DFT results

| crystal | symmetry | system | method | remark | result | experimental value |
|---|---|---|---|---|---|---|
| monoclinic AlB2N3 | Cm | - | AK13 | - | calculated band gap E_g 3.75 eV | - |
| Heusler TiCo2Ge | - | under biaxial strain of -1% in the (110) plane | LDA | doubtful | cell volume per atom 11.5 Å3/atom | - |
| rhombohedral InGa3BBi5 | R3m | - | LDA | - | formation enthalpy 0.27 eV/atom | - |
| TaCuPtPd | I-4m2 | - | PBEsol | - | formation enthalpy -0.40 eV/atom | - |
| wurtzite ZnO | P63mc | - | PET-MAD-S 1.6 (machine-learned potential) | - | cell volume per atom 11.8 Å3/atom | volume 11.90 Å³/atom (293 K, diffraction) |
| rhombohedral K3Cu3P2 | R-3m | under an applied pressure of 4 GPa | WC | without LO-TO splitting | highest optical phonon frequency at Γ 413 cm-1 | - |
| orthorhombic Ba2In2O5 | - | - | MACE-MPA-0 (machine-learned potential) | - | cell volume per atom 17.8 Å3/atom | volume 16.97 Å³/atom (diffraction) |
| tetragonal Ti2Co | I4/mmm | under an applied pressure of 8 GPa | r2SCAN+rVV10 | - | net magnetization 0.18 μB/atom | - |
| tetragonal SrMgAg5 | I-4m2 | under uniaxial strain of -1.5% in the [001] direction | r²SCAN | - | unit-cell parameter a 7.293 Å; unit-cell parameter c 5.404 Å; density 7.525 g/cm3; mean nearest-neighbour (NN) spacing 2.838 Å; d_min(Sr–first shell) 3.159 Å; longest Sr bond length in the first coordination shell 3.360 Å | - |
| triclinic CsYIn2I5Br | P1 | - | r²SCAN | - | one-third of the trace of the high-frequency dielectric tensor 3.974; directionally averaged long-wavelength refractive index 1.993 | - |
| orthorhombic Fe5Co | Cmmm | - | r²SCAN | - | net magnetization 2.49 μB/atom | - |
| monoclinic BiInSb2Se6 | Cm | - | r2SCAN+D3(BJ) | - | formation enthalpy -0.42 eV/atom | - |
| monoclinic Cu2AlGaSe2Te2 | C2 | - | HSE06 | - | cell volume per atom 24.8 Å3/atom | - |
| tetragonal CaAgCuSi2 | I-4m2 | - | LDA | - | cell volume per atom 16.8 Å3/atom | - |
| rhombohedral VFeF6 | R-3 | under biaxial strain of -2% in the (0001) plane | r²SCAN | doubtful | average in-plane stress (tensile positive) -0.684 GPa | - |
| trigonal Na3In2GaO6 | P-31m | under uniaxial strain of -2% in the [0001] direction | DD-PBE0 | - | calculated band gap E_g 4.98 eV | - |